{"compound": "rock salt CaSe", "system": "under an applied pressure of 1.5 GPa", "method": "PBEsol", "elastic constant C44 [GPa]": 27.58, "Poisson's ratio (Voigt–Reuss–Hill average)": 0.238, "polycrystalline longitudinal elastic wave velocity vl [km s⁻¹]": 5.178, "transverse elastic wave velocity in the polycrystal [km s⁻¹]": 3.036, "Debye temperature (elastic) [K]": 344.9}
{"compound": "ordered Sc0.5In0.25Ga0.25N", "space_group": "R-3m", "method": "PBEsol", "mass per unit volume [g/cm3]": 6.183, "mean distance to the closest neighbouring atom [Å]": 2.216, "a-axis lattice constant [Å]": 3.182, "cell length c [Å]": 30.36, "average of the 6 shortest interatomic distances from the Ga site [Å]": 2.181}
{"compound": "GaBP2", "space_group": "P-4m2", "system": "+2% (001) biaxial strain", "method": "SevenNet-l3i5 (machine-learned potential)", "V/N [Å³ per atom]": 15}
{"compound": "AlB2-type YB2", "space_group": "P6/mmm", "method": "PBEsol", "elastic constant C13 [GPa]": 87.31, "elastic constant C33 [GPa]": 349.6, "elastic constant C44 [GPa]": 172.2, "isotropically averaged Drude plasma energy [eV]": 5.272, "intraband plasma energy for polarisation parallel to the basal plane [eV]": 5.488, "intraband plasma frequency ωp (E ∥ c) [eV]": 4.812}
{"compound": "NaCl-type ScS", "system": "under an applied pressure of 7.5 GPa", "method": "PET-OMAD-S (machine-learned potential)", "Voigt–Reuss–Hill shear modulus [GPa]": 68.14, "VRH Young's modulus [GPa]": 175.4, "elastic constant C11 [GPa]": 351.2, "elastic constant C12 [GPa]": 30.27, "elastic constant C44 [GPa]": 35.10, "Poisson's ratio (Voigt–Reuss–Hill average)": 0.287}
{"compound": "WNbCSi", "space_group": "P3m1", "method": "r2SCAN", "N(E) within ~0.2 eV of EF [states/eV per atom]": 0.638, "average Fermi velocity [10⁵ m/s]": 3.019, "isotropically averaged Drude plasma energy [eV]": 3.853, "intraband plasma energy for polarisation parallel to the basal plane [eV]": 3.742, "intraband plasma frequency ωp (E ∥ c) [eV]": 4.067, "orientation-averaged ρλ product [10⁻¹⁶ Ω m²]": 12.13}
{"compound": "B4Sb3P", "space_group": "P-43m", "method": "PBEsol+D3(BJ)", "average electron effective mass [m₀]": 0.32}
{"compound": "cubic spinel ZnAl2S4", "method": "PET-OMat-S+D3(BJ) (machine-learned potential)", "V/N [Å³ per atom]": 18, "experiment": "volume = 17.88 Å³/atom (diffraction)"}
{"compound": "MoRuCo2", "space_group": "P4/mmm", "method": "SevenNet-l3i5 (machine-learned potential)", "ΔEf [eV/atom]": 0.0}
{"compound": "ordered Mg0.5Zn0.5O", "space_group": "P-4m2", "system": "-0.8% (100) biaxial strain", "method": "r2SCAN", "hole effective mass (harmonic mean over directions) [m₀]": 0.933, "strain energy [meV atom⁻¹]": 1.111, "mean biaxial stress (tension positive) [GPa]": -1.766}
{"compound": "Li2Se", "space_group": "Fm-3m", "system": "constrained to the Li2S lattice", "method": "LDA+SOC", "hole effective mass (harmonic mean over directions) [m₀]": 0.482}
{"compound": "Na2AuSn", "space_group": "F-43m", "method": "optB88-vdW", "theoretical VBM–CBM gap [eV]": 0.0}
{"compound": "Sc2PC2", "space_group": "I4/mmm", "system": "constrained to the Sc2BC2 lattice", "method": "r2SCAN", "ρλ along the c-axis [10⁻¹⁶ Ω m²]": 8.378}
{"compound": "NaCl-type ScP", "system": "under an applied pressure of 16 GPa", "method": "PBE", "N(E) within ~0.2 eV of EF [states/eV per atom]": 0.130, "isotropically averaged Drude plasma energy [eV]": 3.603, "orientation-averaged ρλ product [10⁻¹⁶ Ω m²]": 30.17}
{"compound": "zinc-blende ZnS", "space_group": "F-43m", "system": "-2% biaxial strain in the (001) plane", "method": "Stillinger-Weber (force field)", "strain energy [meV atom⁻¹]": 5.161, "mean biaxial stress (tension positive) [GPa]": -2.321}
{"compound": "ordered Cd0.5Zn0.5O", "space_group": "P-4m2", "method": "PBEsol", "elastic constant C44 [GPa]": 32.57, "Poisson's ratio (Voigt–Reuss–Hill average)": 0.409, "polycrystalline longitudinal elastic wave velocity vl [km s⁻¹]": 4.973, "transverse elastic wave velocity in the polycrystal [km s⁻¹]": 1.955, "Debye temperature (elastic) [K]": 274.3}
{"compound": "MgCd2S3", "space_group": "P3m1", "method": "PET-OMAD-S (machine-learned potential)", "elastic constant C44 [GPa]": 14.64, "Poisson's ratio (Voigt–Reuss–Hill average)": 0.369, "polycrystalline longitudinal elastic wave velocity vl [km s⁻¹]": 4.503, "transverse elastic wave velocity in the polycrystal [km s⁻¹]": 2.053, "Debye temperature (elastic) [K]": 238.8}
{"compound": "Al3PAs2", "space_group": "P3m1", "method": "PBEsol", "theoretical direct band gap [eV]": 2.099}
{"compound": "PtRhCu6", "space_group": "P-6m2", "method": "PBEsol", "remark": "without LO-TO splitting", "top zone-centre optical mode [1/cm]": 257}
{"compound": "B2AsBi", "space_group": "P-4m2", "method": "GW (G0W0 from PBE)", "theoretical direct band gap [eV]": 1.195}
{"compound": "fluorite-type SrF2", "method": "PET-MAD-S 1.6 (machine-learned potential)", "orientation-averaged phonon thermal conductivity at 300 K [W/(m·K)]": 8.932, "isotopically pure lattice thermal conductivity κ_pure at 300 K, averaged over x, y and z [W/(m·K)]": 8.945, "experiment": "thermal conductivity = 8.07 W/(m K) (single crystal, 300 K)"}
{"compound": "hcp Ti", "system": "-3.6% (0001) biaxial strain", "method": "PET-OMAD-S (machine-learned potential)", "lowest optical phonon frequency at Γ (imaginary shown as negative) [1/cm]": 92.02}
{"compound": "SrCd2Ga2", "space_group": "I4/mmm", "method": "PBEsol", "N(E) within ~0.2 eV of EF [states/eV per atom]": 0.349, "Voigt–Reuss–Hill shear modulus [GPa]": 31.81, "VRH Young's modulus [GPa]": 79.75, "elastic constant C11 [GPa]": 100.6, "elastic constant C12 [GPa]": 16.78, "elastic constant C13 [GPa]": 38.83}
{"compound": "ZrNbC", "space_group": "R3m", "method": "r2SCAN", "mass per unit volume [g/cm3]": 6.954, "mean distance to the closest neighbouring atom [Å]": 2.221, "a-axis lattice constant [Å]": 3.240, "cell length c [Å]": 15.45, "average of the 3 shortest interatomic distances from the Zr site [Å]": 2.301}